Simulation summary

PBE run on Ca2LaTaO6 (I4/m) (remark: doubtful: it includes the strain energy of another functional's geometry) finished: formation energy = -2.96 eV per atom
LDA run on ordered Hf₀.₂₅Zr₀.₇₅N (#123), +2.4% biaxial strain in the (001) plane (remark: doubtful: it includes the strain energy of another functional's geometry) finished: energy relative to the unstrained cell = 53.78 meV/atom
MACE-MPA-0 (machine-learned potential) run on PbGe (#216) finished: shear modulus (Hill average) = 10.88 GPa, Young's modulus (Hill average) = 29.09 GPa, elastic constant C11 = 39.24 GPa, elastic constant C12 = 25.04 GPa, elastic constant C44 = 14.48 GPa, Poisson's ratio (Hill average) = 0.337
LDA run on TaNb₅Sb₆ (#8) finished: formation energy = -0.19 eV per atom
PBE run on Nd3Mn6Al2 (I-42m) finished: formation energy = 0.00 eV per atom
LDA run on InB₃N₄ (#215) finished: bulk modulus = 292 GPa
PBE+D3(BJ) run on Pt₃S₂Se₄ (#12), C2/m order with 50% unlike pairs (remark: doubtful) finished: density of states within about 0.2 eV of the Fermi level = 0.174 states/eV per atom
r2SCAN run on half-Heusler MgCuSb finished: volume = 19.7 Å³ per atom [measured: volume 19.55 Å³/atom (diffraction)]